Q: What does r²SCAN give for chalcopyrite SnCdAs2?
A: The sound velocity, longitudinal is 4.01 km/s.

Experimentally, Pb2Pd (I4/mcm) has a Debye temperature of 152 K (calorimetric, low-temperature specific heat).
Task: estimate the vdW-DF3-opt2 result for Pb2Pd (I4/mcm).
Answer: sound velocity, longitudinal 2.84 km/s, transverse sound velocity 1.25 km/s and Debye temperature (ΘD) 146 K